At the LDA level, Fe4NbPt2Ta (P4/mmm) (superlattice period 1 + 1) shows a mean density of states in a window of roughly ±0.4 eV centred on E_F of 0.966 states/eV per atom, a degree of spin polarisation around E_F of -45.75 % and a largest on-site spin moment of 1.506 μB. At the r²SCAN+rVV10 level, AlB2 (P6/mmm) shows a mean density of states in a window of roughly ±0.4 eV centred on E_F of 0.117 states/eV per atom. At the TASK level, Pd6SSe (C2/m) (superlattice period 2 + 2) shows a mean density of states in a window of roughly ±0.4 eV centred on E_F of 0.477 states/eV per atom. According to PBEsol, Hf2Zr2CuZnGa2 (R3m) (4 + 4 superlattice) has a mean density of states in a window of roughly ±0.4 eV centred on E_F of 0.670 states/eV per atom. At the r2SCAN level, Pd4W (I4/m) shows a mean density of states in a window of roughly ±0.4 eV centred on E_F of 0.651 states/eV per atom. At the SOGGA level, AlGaNiPt2Ti (Pmm2) (superlattice period 1 + 1) shows a mean density of states in a window of roughly ±0.4 eV centred on E_F of 0.671 states/eV per atom. At the PBEsol level, C15 ZrV2 (Fd-3m) shows a mean density of states in a window of roughly ±0.4 eV centred on E_F of 1.803 states/eV per atom, a VRH shear modulus G of 13.51 GPa, a Young's modulus (Voigt–Reuss–Hill average) of 39.37 GPa, an elastic tensor component C11 of 175.5 GPa, an elastic tensor component C12 of 139.1 GPa and an elastic tensor component C44 of 11.05 GPa. When it is measured, the Young's modulus is 54.5 GPa (resonant ultrasound spectroscopy). At the LDA level, Y3ZnN (Pm-3m) shows a mean density of states in a window of roughly ±0.4 eV centred on E_F of 0.829 states/eV per atom.